Calculated properties

## CeRh in Pm-3m
PBE results
net moment: 0.28 μB/atom

## Gd2Co2Ru3Ga9 in I4/mmm
r²SCAN results
net moment: 0.00 μB/atom

## PbTi2O5 in Ima2
r²SCAN results
net moment: 0.00 μB/atom

## NbVSe4 in P2/m
r²SCAN results
net moment: 0.00 μB/atom

## MnTiO4 in Pmmm
r2SCAN+U results
net moment: 0.00 μB/atom

## caesium beryllium phosphate in Pnma
r2SCAN0 results
net moment: 0.00 μB/atom

## palladium(III) chloride in C2/c
r2SCAN+rVV10 results
net moment: 0.25 μB/atom

## Nb3C14Te6 in P3
r2SCAN+rVV10 results
remark: the magnetic order is undecided
net moment: 0.05 μB/atom

## Mn3SiC in Cmcm
r²SCAN results
net moment: 1.47 μB/atom

## zircon-type PaGeO4
r²SCAN results
net moment: 0.00 μB/atom

## LaIrSi2 in Cmcm
PBE results
net moment: 0.00 μB/atom

## H4Si6CO12 in R-3m
r2SCAN+rVV10 results
net moment: 0.00 μB/atom

## zirconium triselenide in P21/m
r2SCAN+rVV10 results
net moment: 0.00 μB/atom

## BaTiTe3 in Cmc21
r²SCAN results
net moment: 0.00 μB/atom

## Ce3Ni2Si2N3 in I4/mmm
r²SCAN results
net moment: 0.00 μB/atom

## PtGeTe in P213
r²SCAN results
net moment: 0.00 μB/atom

## sodium metaborate in Cmc21
HSE06 results
net moment: 0.00 μB/atom

## Ta8W3Re5Se2 in P4mm
r2SCAN+rVV10 results
net moment: 0.00 μB/atom

## Tl2CdGeTe4 in I-42m
HSEsol results
net moment: 0.00 μB/atom

## cubic potassium hexachlorotellurate(IV)
r2SCAN+rVV10 results
net moment: 0.00 μB/atom

## U4Ge2C3 in P4/mmm
PBE results
net moment: 0.00 μB/atom

## Pt3CuB in P-62m
r²SCAN results
net moment: 0.00 μB/atom

## PdPtAu in Cmcm
r²SCAN results
net moment: 0.00 μB/atom

## MnFe6Ge6 in P6/mmm
PBE results
net moment: 0.00 μB/atom

## GdMg3 in Fm-3m
PBE results
net moment: 0.00 μB/atom

## TlPbLaSe6 in I422
r²SCAN results
net moment: 0.00 μB/atom

## Sm5CuBi3 in Pnma
r²SCAN results
remark: 4f moments left out; the magnetic order is undecided
net moment: 0.07 μB/atom

## Sc5NiSi4 in Cmcm
PBE results
net moment: 0.00 μB/atom

## CsMnFeS3 in C2221
r2SCAN+rVV10 results
net moment: 0.00 μB/atom

## KPdOsCl7 in P42/mmc
r²SCAN results
net moment: 0.00 μB/atom

## LaPtSn in F-43m
r²SCAN results
net moment: 0.26 μB/atom

## YTiO3 in R3c
r²SCAN results
net moment: 0.20 μB/atom
observed: YTiO3 (orthorhombic GdFeO3-type perovskite, Pnma): saturation moment per atom = 0.16 μB (single crystal, magnetometry)